r2SCAN+rVV10 predicts that a (110)-oriented BONH2 surface (space group P212121, No. 19) has a surface energy per unit area of 0.18 J m⁻².

Eliashberg theory (on r2SCAN's linear response, with PBEsol's spin-orbit correction) gives CuTe (space group P-3m1, No. 164) (spin-orbit: if heavy) a superconducting critical temperature Tc from the isotropic Eliashberg equations of 0.2 K, an anisotropic Eliashberg Tc with the r2SCAN functional (incl. SOC correction, if any) of 0.3 K, a λep of 0.43, a logarithmic moment ω_log of the Eliashberg spectral function at the r2SCAN level, after any spin-orbit correction of 8.3 meV, an electronic heat capacity coefficient calculated with r2SCAN, after any correction for spin-orbit interaction of 3.60 mJ/(mol K²) and a defect-free London length λL calculated with r2SCAN, including the spin-orbit correction if any of 56 nm.

DFT-r2SCAN predicts that Al4As2S3 (space group C2) has a mean atomic volume of 22.5 A^3/atom.

r2SCAN+rVV10 gives MgIn6As4Se4 (space group F-43m) a K0 of 47 GPa.

DFT-r2SCAN gives Hf2TlC (space group R-3m, No. 166) a magnetization M of 0.00 μB per atom.

DFT-r2SCAN gives Pb3MgS4 (space group I-43m, No. 217) a magnetization M of 0.00 μB per atom.

DFT-PBEsol gives In8AsO8 (space group Fm-3m, No. 225) a magnetization M of 0.00 μB per atom.

Boltzmann equation in r2SCAN gives PaMnCSb (space group P4/nmm) (temperature: 300) a mean fractional phonon linewidth ⟨Γ/ω⟩ at room temperature from r²SCAN of 1.0 % and a r2SCAN BTE coherent share of κ_lat at room temperature of 1.02 %.

a thermal average over PBEsol's bands (fitted to HSE06's) gives TmAgGeTe3 (space group P3m1, No. 156) (carriers: holes) a hole conductivity effective mass (HSE06 bands) of 0.340 mₑ.

When CaO (Fm-3m) is measured, the volume is 13.94 Å³/atom (298 K, diffraction). DFT-HSE06 predicts that CaO (space group Cmcm) has a mean atomic volume of 14.5 A^3/atom.

DFT-r2SCAN predicts that CdTe2 (space group Pa-3, No. 205) has a mean atomic volume of 31.4 A^3/atom.

PBEsol+DMFT at 600 K predicts that Mg2MnTi3O8 (space group R3m) (double counting: following, bands: pbesol, kelvin: 600) has a relative change in resistivity for a tenfold reduction in the assumed scattering rate of 46 %.

DFT-r2SCAN gives the (10-10) surface of Hf2CN (space group P63/mmc) a surface energy per unit area of 2.13 J m⁻².

DFT-r2SCAN gives a (100)-oriented CuF2 surface (space group P42/mnm, No. 136) a surface energy per unit area of 0.30 J m⁻².

r2SCAN+rVV10, harmonic predicts that Na2N (space group Cmm2, No. 35) has a lowest Γ-point optical phonon frequency (r2SCAN, negative if imaginary) of -41 1/cm, a highest Γ-point phonon frequency without LO-TO splitting (r2SCAN) of 1876 1/cm, a lowest r2SCAN phonon frequency at zone-boundary points q = G/2 (negative if imaginary) of -144 1/cm, a frequency of the most unstable phonon mode in r2SCAN with van der Waals corrections (negative, or 0 if none is unstable) of -144 1/cm and a max. phonon freq. (r2SCAN) of 1876 1/cm.

DFT-r2SCAN gives β-InI3 a magnetization M of 0.00 μB per atom.

r2SCAN+rVV10 predicts that Sr2B6O11 (space group P-1) has a magnetization M of 0.00 μB per atom.

DFT-HSE06 predicts that Na2TaNbO4 (space group P-3m1, No. 164) (temperature: 300) has a highest principal lattice thermal conductivity at room temperature from the Peierls–Boltzmann equation with the HSE06 hybrid functional of 48.23 W/(m·K), a Tr(κL)/3 of the isotope-pure crystal at room temperature from the phonon Boltzmann equation with HSE06 of 33.27 W/(m·K), a four-phonon scattering fraction for heat-carrying phonons at room temperature (BTE, HSE06) of 6.0 %, a phonon mean free path at 50% cumulative lattice thermal conductivity at room temperature (BTE, HSE06) of 55.3 nm, a κ_lat (a axis, 300 K, HSE06 BTE) of 48.23 W/(m·K) and a b-axis lattice thermal conductivity at room temperature (HSE06, phonon BTE) of 48.23 W/(m·K).

r2SCAN+rVV10 gives WSi4As2P4 (space group P-6m2, No. 187) a κL along a at room temperature (BTE, r2SCAN) of 90.80 W/(m·K), a κL along b at room temperature (r2SCAN, phonon BTE) of 90.80 W/(m·K), a lattice thermal conductivity κL in the c direction at room temperature from the phonon BTE with the r2SCAN functional of 2.02 W/(m·K), a phonon MFP at 50% of cumulative κL at room temperature from the Boltzmann transport equation with r2SCAN of 189.0 nm, a lattice contribution to the thermal conductivity at room temperature (directional average, single isotope per element, r2SCAN + BTE) of 62.75 W/(m·K) and a r2SCAN BTE 4ph share of heat-carrying phonon scattering at room temperature of 7.4 %.

r2SCAN+rVV10 predicts that PbSn7O16 (space group Cmmm, No. 65) has a heat of formation of -1.83 eV atom⁻¹.

r2SCAN+U gives BaSrCu12O8 (space group P3121, No. 152) (temperature: 300) a four-phonon contribution to the total scattering rate of heat-carrying phonons at room temperature (BTE, r2SCAN+U) of 16.8 % and a MFP above which phonons contribute half of κL at room temperature from the Boltzmann transport equation with r²SCAN+U of 19.5 nm.

r2SCAN+U gives MgNiO2 (space group Imma, No. 74) a MFP above which phonons contribute half of κL at room temperature from the Boltzmann transport equation with r²SCAN+U of 476.4 nm and a four-phonon contribution to the total scattering rate of heat-carrying phonons at room temperature (BTE, r2SCAN+U) of 4.3 %.

r2SCAN+rVV10 predicts that Ta8WOsSb2 (space group P-4m2) has a magnetization M of 0.00 μB per atom.

DFT-r2SCAN predicts that Si2C (space group Pna21, No. 33) has a mean atomic volume of 13.1 A^3/atom.

DFT-r2SCAN gives LiAl5S8 (space group P-4) a K0 of 47 GPa.

r2SCANh predicts that Na6Cu3Ti2GeO12 (space group C2/m, No. 12) (remark: the magnetic order is undecided) has a largest atom-resolved magnetic moment of 0.71 μB and a magnetization of 0.14 T.

DFT-HSE06 predicts that Ba6SrCa2Al6O18 (space group R-3m, No. 166) has a calculated electronic band gap of 5.34 eV.

r2SCAN+U gives a (0001)-oriented Ni2Al2Ge2O9 surface (space group P-3c1, No. 165) (remark: may be polar) a surface energy per unit area of 1.74 J m⁻².

HSE06 with spin-orbit coupling where it matters, at 300 K predicts that GaAl4As5 (space group R3m, No. 160) has a m*_DOS,e (HSE06) of 0.75 mₑ.

DFT-r2SCAN gives Ra8Sn3Bi (space group Pm-3m) (remark: the magnetic order is undecided) a magnetization M of 0.08 μB per atom.

r2SCAN+U gives Cs2NiO4 (space group Pnma, No. 62) a K0 of 26 GPa.

r2SCAN+rVV10 gives Na3NbO4 (space group I-43m, No. 217) a K0 of 77 GPa.